PBE+D3(BJ) predicts that AgBiSCl2 [Cmcm] has a formation energy per atom of -0.7 eV atom⁻¹.
r2SCAN+D3(BJ) predicts that WMo3SeTe7 [Pm] has a formation energy per atom of -0.3 eV atom⁻¹.
RPBE gives paraelectric LiNbO3 (remark: doubtful: it includes the strain energy of another functional's geometry) a formation energy per atom of -2.4 eV atom⁻¹. In experiments on LiNbO3 (hexagonal, R3c), the formation enthalpy is -1365.2 kJ/mol, or -2.8299 eV/atom (298 K).
DFT (LDA) gives CSiO4 [P321] (remark: doubtful: it includes the strain energy of another functional's geometry) a formation energy per atom of -2.0 eV atom⁻¹.
SevenNet-0 (machine-learned potential) predicts that LiCO2 [P2_1/c] has a formation energy per atom of -1.7 eV atom⁻¹. Measurements on it find a formation enthalpy of -1375 kJ/mol for Li2C2O4 (powder, 298.15 K, solution calorimetry).
DFT (LDA) predicts that ordered Hf0.5Ti0.5Br4 [P2] (remark: doubtful: it includes the strain energy of another functional's geometry) has a formation energy per atom of -1.6 eV atom⁻¹.
DFT-PBEsol gives ordered Mg0.5Cd0.5S [I-42d] a formation energy per atom of -1.0 eV atom⁻¹.
revTPSS gives platinum nickel germanide (Pt4NiGe5) [P3m1] (remark: doubtful: it includes the strain energy of another functional's geometry) a formation energy per atom of -0.3 eV atom⁻¹.
PBE+D3(BJ) predicts that In2GaSb3 [Imm2] (remark: doubtful: it includes the strain energy of another functional's geometry) has a formation energy per atom of -0.1 eV atom⁻¹.
revPBE+D3 gives ZnSnO2 [P4mm] a formation energy per atom of -1.1 eV atom⁻¹.
PET-MAD-S 1.6+D3(BJ) (machine-learned potential) gives BaLiTeF [P4/nmm] a formation energy per atom of -2.7 eV atom⁻¹.
PBE+D4 predicts that AuGaSSe [R3m] (remark: doubtful: it includes the strain energy of another functional's geometry) has a formation energy per atom of -0.3 eV atom⁻¹.
DFT-r2SCAN predicts that lead zinc hydride (Pb2ZnH6) [I4/mmm] (remark: doubtful: it includes the strain energy of another functional's geometry) has a formation energy per atom of 0.4 eV atom⁻¹.
PBE+D3(BJ) predicts that CsPbClBr2 [P4/mmm] has a formation energy per atom of -1.5 eV atom⁻¹.
PBE+D3(BJ) gives rhenium molybdenum sulfide (ReMoS4) [R3m] a formation energy per atom of -0.7 eV atom⁻¹.
DFT-PBE gives ordered Sn0.1Si0.4Ge0.5 [R3m] a formation energy per atom of 0.1 eV atom⁻¹.